Calculated properties

formula	symmetry	case	theory	remark	result	experimental value
Al<sub>3</sub>AuNb<sub>2</sub>	R-3m	on the lattice of Nb2NiAl3	PBEsol	-	bulk modulus 230 GPa	-
C10H4Cl2N2S	P-1	-	LDA	doubtful	mean electron mass 3.25 electron masses	-
Ni<sub>2</sub>NbTi<sub>3</sub>	P4/mmm	-	PET-OMat-S (machine-learned potential)	-	shear modulus (Hill average) 24.98 GPa; Young's modulus (Hill average) 70.76 GPa; elastic constant C11 164.7 GPa; elastic constant C12 158.4 GPa; elastic constant C13 112.0 GPa; elastic constant C33 180.9 GPa	-
Pt<sub>5</sub>Pd<sub>3</sub>Nb	Imm2	-	MACE-MPA-0 (machine-learned potential)	-	energy of formation -0.36 eV per atom	-
Hg<sub>2</sub>TlCsSb<sub>2</sub>	P-3m1	-	PBEsol	-	elastic constant C44 12.07 GPa; Poisson's ratio (Hill average) 0.306; longitudinal speed of sound in a polycrystal 2.280 km/s; transverse speed of sound in a polycrystal 1.205 km/s; elastic Debye temperature 123.4 K	-
GeSi<sub>5</sub>	P3m1	+2.4% uniaxial strain along [11-20]	LDA	-	calculated band gap 0.00 eV	-
AlSiSb	P-3m1	-	MACE-MPA-0 (machine-learned potential)	-	elastic constant C44 18.37 GPa; Poisson's ratio (Hill average) 0.338; Vickers hardness (empirical estimate) 3.136 GPa; longitudinal speed of sound in a polycrystal 4.805 km/s; transverse speed of sound in a polycrystal 2.378 km/s; elastic Debye temperature 266.0 K	-
Nb<sub>3</sub>B<sub>4</sub>	Immm	-	r²SCAN	-	lattice constant a 3.144 Å; lattice constant b 3.301 Å; lattice constant c 14.10 Å; density 7.309 g/cm³; mean distance to the nearest neighbour 2.071 Å; shortest distance from Nb to its first shell of neighbours 2.370 Å	a = 3.137, b = 3.305, c = 14.82 Å (diffraction, on the paper's own axes), density = 7.3 g/cm³